First-principles data

We ran PET-OMAD-S+D3(BJ) (machine-learned potential) on HfLi2K2Te4 in #12 (remark: without LO-TO splitting) and found that its highest phonon wavenumber at q = 0 (without LO–TO splitting) is 396 1/cm.
When Hg2Pb3S5 in #12 is calculated with SevenNet-l3i5 (machine-learned potential) (remark: without LO-TO splitting), the highest phonon wavenumber at q = 0 (without LO–TO splitting) is 240 1/cm.
When Pb3Sc2Ge in #6 is calculated with PET-OMat-S (machine-learned potential) (remark: without LO-TO splitting), the highest phonon wavenumber at q = 0 (without LO–TO splitting) is 189 1/cm.
We ran PET-OMat-S (machine-learned potential) on Sn5Si4C3 in #6 (remark: without LO-TO splitting) and found that its highest phonon wavenumber at q = 0 (without LO–TO splitting) is 807 1/cm.
We ran rVV10 on C4H16Cl4FeN2 in P21/c (at 0.5 GPa) (remark: without LO-TO splitting) and found that its highest phonon wavenumber at q = 0 (without LO–TO splitting) is 3245 1/cm.
When Ag4Cu4Ir in #139 is calculated with PET-OMat-S (machine-learned potential) (remark: without LO-TO splitting), the highest phonon wavenumber at q = 0 (without LO–TO splitting) is 202 1/cm.
When GaCo2Ta in #123 is calculated with PET-OMat-S (machine-learned potential) (remark: without LO-TO splitting), the highest phonon wavenumber at q = 0 (without LO–TO splitting) is 218 1/cm.
We ran SevenNet-l3i5+D3(BJ) (machine-learned potential) on beta-indium monoselenide ((0001) in-plane biaxial strain of +1%) (remark: without LO-TO splitting) and found that its highest phonon wavenumber at q = 0 (without LO–TO splitting) is 213 1/cm. As measured, unstrained InSe (P63/mmc) has a highest zone-centre phonon of 227 cm⁻¹ (micro-Raman at room temperature).
When CdSr2RhO5 in Immm is calculated with PET-MAD-S 1.6 (machine-learned potential) (remark: without LO-TO splitting), the highest phonon wavenumber at q = 0 (without LO–TO splitting) is 750 1/cm.
When Cu5Hg in #189 is calculated with PET-MAD-S 1.6 (machine-learned potential) (remark: without LO-TO splitting), the highest phonon wavenumber at q = 0 (without LO–TO splitting) is 219 1/cm.
When PtSc6Se2 in #189 is calculated with PET-OMAD-S (machine-learned potential) (remark: without LO-TO splitting), the highest phonon wavenumber at q = 0 (without LO–TO splitting) is 272 1/cm.
When YCuGa in C2/m is calculated with DFT-PBEsol (remark: without LO-TO splitting), the highest phonon wavenumber at q = 0 (without LO–TO splitting) is 221 1/cm.